| formula | space group | system | method | remark | result | experiment |
|---|---|---|---|---|---|---|
| trigonal La₂Cu₆In | P3̄m1 | - | MS-PBEl | doubtful: it includes the strain energy of another functional's geometry | ΔHf -0.2 eV atom⁻¹ | - |
| tetragonal SrAg₂AuGa₄ | I4/mmm | +2.4% [001] uniaxial strain | PBEsol | - | V/N 20 Å³/atom | - |
| HfZr7N8O4 | Imm2 | - | HSE06 | - | theoretical band-gap energy 2.7 eV | - |
| hexagonal RbZrBr₃ | P6₃/mmc | constrained to the RbTiBr₃ lattice | LDA | - | DOS within ~0.2 eV of EF 0.508 states/eV per atom | - |
| rhombohedral LaTlTe₂ | R3̄m | - | LDA | - | hole effective mass (harmonic mean over directions) 0.233 mₑ | - |
| orthorhombic Cs₂LiAgBr₂Cl₂ | Pmm2 | - | r²SCAN | - | R(589 nm) 8.322 %; refractive index n (λ = 589 nm) 1.811; extinction coefficient κ (λ = 589 nm) 0.000; refractive index n (λ = 193 nm) 2.236; extinction coefficient κ (λ = 193 nm) 0.306 | - |
| tetragonal Mg₄GaIn₅ | P4/mmm | - | SevenNet-0 (machine-learned potential) | without LO-TO splitting | top zone-centre optical mode 165 cm-1 | - |
| triclinic Mg₂V₂O₇ | - | +1% [010] uniaxial strain | PBEsol | - | V/N 12 Å³/atom | unstrained Mg2V2O7 (P-1): volume 12.13 Å³/atom (diffraction) |
| orthorhombic Zr₆Co₄Si₃Ge₃ | Amm2 | - | r²SCAN | - | V/N 16 Å³/atom | - |
| orthorhombic Co₃RuPtNi₃ | Fmmm | - | r²SCAN | - | magnetization M 1.3 μB per atom | - |
| MgAl2O4 | Cmcm | +2.4% biaxial strain in the (001) plane | TM | - | theoretical lowest direct bandgap 5.016 eV | - |
| SrIn2O4 | Ama2 | +1.5% biaxial strain in the (001) plane | r2SCAN-L | - | conduction-band effective mass 0.32 mₑ | - |